First-principles data

LaIrGaSi (Cmcm)
functional: HSE06 hybrid DFT
average DOS within approximately ±0.2 eV of the Fermi level: 0.502 states/eV per atom
VRH shear modulus G: 26.67 GPa
aggregate Young's modulus Y (VRH): 74.10 GPa
Hill-averaged Poisson ratio: 0.389
longitudinal acoustic velocity (polycrystalline average): 4.091 km s⁻¹
transverse wave speed cT in a polycrystalline solid: 1.742 km s⁻¹

Mn₂CuIn₃ (P4/mmm)
functional: MACE-MPA-0 (machine-learned potential)
volume: 17.8 Å³/atom

ZrCoGe₂ (P4/nmm)
functional: DFT (PBEsol)
volume: 15.6 Å³/atom

brannerite-type ZnV₂O₆, -2% uniaxial strain along [001]
functional: HSE06 hybrid DFT
computed minimum direct band gap: 3.609 eV
hole eff. mass (directional harmonic avg.): 1.205 m_e
experiment: unstrained ZnV2O6 (C2/m): smallest direct gap = 2.6 eV (powder, diffuse reflectance)